Formula & Symmetry & System & Method & Remark & V/N [Å^3/atom] & expt. \\
\hline
TiTa2Nb2N5 & R-3m, No. 166 & - & PBEsol & - & 10 & - \\
SrMn2O4 & C2/c, No. 15 & +1% [100] uniaxial strain & PBE & - & 13 & - \\
BaI2 & P-62m, No. 189 & - & PET-OMAD-S+D3(BJ) (machine-learned potential) & - & 38 & BaI2 (Pnma): volume 42.18 Å³/atom (diffraction) \\
LaPd2Al3 & P6/mmm, No. 191 & - & r²SCAN & - & 19 & volume 18.51 Å³/atom (diffraction) \\
Mg2ZnHgSTe3 & Pmm2, No. 25 & (001) in-plane biaxial strain of -1% & MACE-MPA-0 (machine-learned potential) & - & 31 & - \\
Ga4P3N & Cm, No. 8 & (010) in-plane biaxial strain of +2.4% & rSCAN & - & 19 & - \\
trigonal Te & - & (10-10) in-plane biaxial strain of +0.5% & SevenNet-0+D3(BJ) (machine-learned potential) & doubtful & 31 & unstrained Te (P3121): volume 33.99 Å³/atom (diffraction) \\
Cs4GaNbBr12 & R-3m, No. 166 & - & optB88-vdW & - & 35 & - \\
AlGaN2 & P3m1, No. 156 & - & PBEsol & - & 11 & - \\
Pt4SiSn3 & Pm, No. 6 & - & PET-MAD-S 1.6 (machine-learned potential) & - & 18 & - \\
TaAs & I41md, No. 109 & - & PBE & - & 18 & - \\
TiGaO3 & R3c, No. 161 & - & PBEsol & - & 10 & - \\
Mo2Co2NiSi4 & P3m1 & - & PBEsol & - & 13 & - \\
BP & P-6m2, No. 187 & (0001) in-plane biaxial strain of +1% & LDA & - & 16 & unstrained BP (F-43m): volume 11.68 Å³/atom (diffraction) \\
Al3PAs2 & Imm2 & -2% uniaxial strain along [010] & GFN1-xTB (tight binding) & - & 21 & - \\
Mg6CdZnO8 & C2/m, No. 12 & - & MACE-MPA-0 (machine-learned potential) & - & 10 & - \\
TaNb2CN2 & P-6m2 & +3% biaxial strain in the (0001) plane & PET-MAD-S 1.6 (machine-learned potential) & - & 12 & - \\
Sn9Ge3O16 & C222 & - & PBEsol & - & 15 & - \\
CrN & I4/mmm & at 2.5 GPa & PBE & - & 9 & CrN (Fm-3m) at ambient pressure: volume 8.92 Å³/atom (diffraction) \\
InGaAlSb3 & Imm2 & - & LDA & - & 30 & - \\
CdHgIn2Al2O8 & Pm, No. 6 & (001) in-plane biaxial strain of -1.6% & AM05 & - & 12 & - \\
HfZrO4 & I41/a & - & SevenNet-0 (machine-learned potential) & - & 12 & - \\
SnZnS2 & P-6m2, No. 187 & - & LDA & - & 26 & - \\
Pd3Ni5Si8 & Cm, No. 8 & +3% [001] uniaxial strain & PET-OMat-S (machine-learned potential) & - & 13 & - \\
Hf2WTiO8 & Pm, No. 6 & (001) in-plane biaxial strain of -1.6% & PBEsol & - & 11 & - \\
InY2AlN4 & P-4m2, No. 115 & - & MACE-MPA-0 (machine-learned potential) & - & 15 & - \\
h-BN & P63/mmc & - & PBE+D2 & - & 8 & volume 9.04 Å³/atom (diffraction) \\
Sn2Ge3 & Cm, No. 8 & (001) in-plane biaxial strain of +1.5% & GFN1-xTB (tight binding) & - & 28 & - \\
Ba2SnTiO6 & Fm-3m, No. 225 & - & PET-OMat-S+D3(BJ) (machine-learned potential) & - & 14 & - \\
HfAlC2 & R-3m & - & LAK & - & 11 & - \\
cubic perovskite BaTiO3 & - & - & BLYP & - & 14 & volume 12.86 Å³/atom (diffraction) \\
CsNaPdI2Br4 & I-4m2, No. 119 & - & LDA & - & 31 & - \\